crystal, symmetry, case, theory, remark, result, experimental value
Pt2GeSi, Pmn21, "(100) surface, 5.4 Å film", LDA, -, mean distance to the nearest neighbour 2.389 Å; distance between the film's outermost nuclei 3.810 Å; shortest distance between two atoms 2.347 Å, -
Al4CuPt3, R3, "neutral v(Cu) defect, 32 atoms per supercell", AM05, doubtful, density of states within about 0.4 eV of the Fermi level 0.185 states/eV per atom, -
MoWTa, -, "slab model of the (010) surface, ca. 14 Å thick, in the ordered crystal's own setting", PW91, -, density of states within about 0.2 eV of the Fermi level 0.652 states/eV per atom, -
MgOsO3, R-3c, -, r²SCAN, doubtful: it includes the strain energy of another functional's geometry, formation energy -1.6 eV per atom, -
HfNiO3, R-3, "neutral v(Ni) defect, 40 atoms per supercell", GGA-PBE, -, net spin moment of the cell 12 μB; largest spin moment on one atom 1.554 μB, -
BiPdSb, P-1, "(001) face, t_film = 6.3 Å", GGA-PBE, -, density of states within about 0.2 eV of the Fermi level 0.506 states/eV per atom, -
ordered BeAl1.5Ga0.5O4, Pm, -, HSE06+D4, -, theoretical band gap 5.5 eV, -
TaSiC2, R3m, "(11-20) face, t_film = 6.4 Å", r²SCAN, -, theoretical band gap 0.3 eV, -
ordered Ge0.5Si0.5C, R3m, "(11-20) face, 6.3 Å thick hydrogen-passivated film", BLYP+D3, -, electron affinity 1.8 eV, -
hexagonal diamond (C), -, -, GGA-PBEsol, -, lattice constant a 2.497 Å; lattice constant c 4.158 Å; density 3.554 g/cm³; mean distance to the nearest neighbour 1.533 Å; shortest distance between two atoms other than H 1.533 Å, "a = 2.52, c = 4.12 Å (diffraction); C (phase not stated): density = 3.5 g/cm³ (293 K, higher of two allotrope values)"
ZnPdMg2, P4/mmm, "(110) face, t_film = 9.1 Å", GGA-PBE, -, density of states within about 0.2 eV of the Fermi level 0.396 states/eV per atom, -
Nb3TaPN3, Pm, -, r²SCAN, "doubtful: the average over energy may be far from the value at the Fermi level itself, and can even change the other way", density of states within about 0.4 eV of the Fermi level 0.125 states/eV per atom, -